Computed values

| Crystal | Space group | Case | Functional | Remark | Result | observed |
|---|---|---|---|---|---|---|
| InGaSbN | P4/nmm | - | PET-MAD-S 1.6 (machine-learned potential) | doubtful: it relaxed to a cell whose proportions differ from the given one's by over 8% | formation energy per atom 0.42 eV per atom | - |
| ScAlO₃ | P2₁/m | - | optB88-vdW | - | formation energy per atom -3.69 eV per atom | - |
| Sc3Bi2AgSe8 | R3m | - | HSE06 | - | formation energy per atom -1.19 eV per atom | - |
| TiRu₂Al₃ | P4/mmm | - | r2SCAN | - | formation energy per atom -0.64 eV per atom | - |
| gamma-Si₃N₄ | - | - | PET-MAD-S 1.6 (machine-learned potential) | - | average volume per atom 8.2 Å3/atom | Si3N4 (P63/m): volume 10.39 Å³/atom (150 K, diffraction) |
| LiLa₂RuO₆ | C2/m | - | LAK | not the ground state | magnetic moment per atom 0.30 Bohr magnetons per atom | - |
| TeAt | P1̄ | - | r2SCAN+D3(BJ) | - | mass per unit volume 5.821 g/cm^3; average distance from each atom to its closest neighbor 2.939 Å; lattice parameter a 4.458 Å; lattice parameter b 6.636 Å; lattice constant c 7.411 Å; average Te-site bond length (first coordination sphere) 2.776 Å | - |
| rhombohedral KIO₃ | - | - | HSE06 | - | average volume per atom 18.4 Å3/atom | KIO3 (P1): volume 17.78 Å³/atom (diffraction) |
| CsCl-type PdAl | - | - | sX-LDA | - | DOS within ~0.2 eV of E_F 0.238 states/eV per atom; average Fermi velocity 14.11 10⁵ m/s | - |
| BaLaRh2Ge2 | P4mm | - | r2SCAN+SOC | - | average volume per atom 24.3 Å3/atom | - |
| Ru₄Al₃Ge | Im3̄m | - | LDA | - | isotropic aggregate V_P 6.692 km s⁻¹; polycrystalline shear wave velocity 3.653 km s⁻¹; Θ_D (elastic) 517.2 K | - |
| Ca3In2Al | Cmmm | on the lattice of Ca3In2Sn | BEEF-vdW | - | DOS within ~0.2 eV of E_F 0.486 states/eV per atom | - |